Simulation summary

Formula  Space group  Case  measured  Functional  Remark  Result
1T-HfSe2  P-3m1  sheet, 2 layers  -  LAK  -  electron affinity 4.89 eV
PbS  -  neutral Pb vacancy in a sheet, 36-atom cell  -  LDA  -  work function φ 4.92 eV
SiGe  R-3m  S substituting for Ge, 1 in 14  -  LDA  -  calculated HOMO-LUMO energy gap ΔEHL 0.193 eV
GeSi2N4  P21/m  -  -  LDA  -  calculated bandgap energy 3.73 eV
(100)-oriented YCuAsP surface  P4/nmm  3.8 Å film  -  r²SCAN  doubtful: it includes the strain energy of another functional's geometry  surface energy σ 1.14 J/m^2
SiGe2N4  P2_1/m  -  -  PBEsol  -  theoretical density 4.642 g/cm3; mean nearest-neighbor separation 1.778 Å; lattice parameter a 7.883 Å; b 3.024 Å; lattice parameter c 7.916 Å; β (conventional cell) 119.6 °
ordered Sn0.25Si0.25Ge0.5  Pm  Al-for-Si substitution (AlSi) (site 1 of 3), 1 in 6  -  PBE  -  electronic DOS in a window of about ±0.4 eV centered on the Fermi energy 0.141 states/eV per atom
Co2NiCu3  P-3m1  -  -  LDA  -  electronic DOS in a window of about ±0.4 eV centered on the Fermi energy 0.923 states/eV per atom; degree of spin polarisation around EF -56.40 %; largest local magnetic moment (spin contribution) 1.573 μB
(100)-oriented YScN2 surface  P4/nmm  10.1 Å film  -  HSE06  -  calculated minimum vertical band gap 1.563 eV
IrCoCu2Al4  Cmm2  neutral missing Al atom (VAl) (site 2 of 3), 32-atom cell, from the pure elements  -  PBEsol  -  defect formation energy 2.75 eV
(010)-oriented MnP-type CrP surface  Pnma  9.1 Å film  -  r²SCAN  doubtful  surface energy σ 2.24 J/m^2
MgYAg  P-62m  (10-10) surface, 13.1 Å film  -  PBEsol  -  electronic DOS in a window of about ±0.2 eV centered on the Fermi energy 0.936 states/eV per atom
ordered MoSe1.25S0.75  Cm  neutral missing Se atom (VSe) (site 2 of 5), 24-atom cell  -  r2SCAN+D3(BJ)  -  average outward movement of the atoms coordinating the defect site -0.046 Å; maximum change in position of a host atom 0.088 Å
ordered GaTe0.5Se0.5  R3m  -  GaTe0.5Se0.5 (alloy, monoclinic, C2/m): band gap 1.8 eV (nanostructure, photoluminescence)  LDA  -  calculated bandgap energy 0.26 eV
Ti4C3N  R-3m  neutral missing Ti atom (VTi) (next to 6 C), 32-atom cell, from the pure elements  -  revPBE  doubtful: it includes the strain energy of another functional's geometry  defect formation energy 8.32 eV
KNa2Cl3  Immm  -  -  r2SCAN+D3(BJ)  -  incompressibility 25 GPa
Be2Cr  P63/mmc  (10-10) surface, 10.9 Å film  -  PBE  doubtful  work function φ 4.63 eV
(010)-oriented Ti5CN4 surface  Immm  6.4 Å film  -  PBE  -  surface energy σ 1.29 J/m^2
CdMnSSe  R3m  neutral Se vacancy, 32-atom cell, from the pure elements  -  PBEsol  -  defect formation energy 2.28 eV
Janus SnSSe  -  two-dimensional crystal, 1 layer  -  LDA  -  cleavage energy Ecl 0.20 J/m^2
ZrGeSi4N8  Pm  -  -  PET-OMAD-S (machine-learned potential)  doubtful: the cell and its end members may not have kept one structure  ΔH_mix relative to GeSi2N4 (P21/m) and ZrSi2N4 (P21/m) 40.63 meV per atom
ordered TaAs0.5P0.5  Imm2  -  -  SevenNet-l3i5 (machine-learned potential)  -  incompressibility 185 GPa
ZrTaC2  R-3m  -  -  PBEsol  -  lattice parameter a 3.210 Å; lattice parameter c 15.82 Å; theoretical density 10.45 g/cm3; mean nearest-neighbor separation 2.254 Å; minimum interatomic distance 2.234 Å
MoAl12  Im-3  (001) surface, 7.6 Å film  -  LDA  doubtful: it includes the strain energy of another functional's geometry  surface energy σ 1.31 J/m^2